| compound | symmetry | case | method | result | expt. |
|---|---|---|---|---|---|
| tetragonal Ag5Al | No. 123 | external pressure of 6 GPa | HISS | density of electronic states g(E) within roughly 0.2 eV on either side of the Fermi level 0.229 states/eV per atom | - |
| Ni5SnSb | P4/mmm | - | r2SCAN+SOC | density of electronic states g(E) within roughly 0.2 eV on either side of the Fermi level 0.522 states/eV per atom | - |
| orthorhombic ZrAgInSn | No. 47 | - | WC | density of electronic states g(E) within roughly 0.2 eV on either side of the Fermi level 0.381 states/eV per atom; average vF 6.140 10⁵ m/s | - |
| TiNbGe2As2 | P4mm | - | DFT (PBEsol) | density of electronic states g(E) within roughly 0.2 eV on either side of the Fermi level 0.274 states/eV per atom; shear modulus (VRH average) 94.33 GPa; Young's modulus (Voigt–Reuss–Hill average) 230.9 GPa; C11 256.2 GPa; C12 91.91 GPa; C13 63.24 GPa | - |
| tetragonal LaOsSi3 | No. 107 | -3% biaxial strain parallel to (001) | SCAN | density of electronic states g(E) within roughly 0.2 eV on either side of the Fermi level 0.356 states/eV per atom; E(ε) − E(0) 25.15 meV/atom; mean in-plane stress σ∥ (positive = tensile) -7.772 GPa | - |
| hexagonal Mg4Pt2GaGe | No. 187 | - | r2SCAN+SOC | density of electronic states g(E) within roughly 0.2 eV on either side of the Fermi level 0.152 states/eV per atom | - |
| orthorhombic Au3In | No. 59 | - | DFT-LDA | density of electronic states g(E) within roughly 0.2 eV on either side of the Fermi level 0.312 states/eV per atom | - |
| trigonal BaScMg2In2 | No. 164 | - | vdW-DF-cx | density of electronic states g(E) within roughly 0.2 eV on either side of the Fermi level 0.663 states/eV per atom | - |
| B19 TiAu | No. 51 | - | AM05+SOC | density of electronic states g(E) within roughly 0.2 eV on either side of the Fermi level 1.117 states/eV per atom; maximum site-projected spin moment 0.447 Bohr magnetons; largest absolute orbital contribution to an atom's magnetic moment 0.003 Bohr magnetons | ordered moment 0.15 μB (for Ti, at 2 K, by neutron diffraction, on a polycrystal) |
| orthorhombic LaInSiSn | No. 47 | constrained to the LaInGaSn lattice | DFT-LDA | density of electronic states g(E) within roughly 0.2 eV on either side of the Fermi level 0.515 states/eV per atom | - |
| tetragonal Pt3AuZn4 | No. 123 | - | DFT (PBEsol) | density of electronic states g(E) within roughly 0.2 eV on either side of the Fermi level 0.249 states/eV per atom | - |
| monoclinic Au3CuAg2 | No. 12 | - | r2SCAN+SOC | density of electronic states g(E) within roughly 0.2 eV on either side of the Fermi level 0.257 states/eV per atom | - |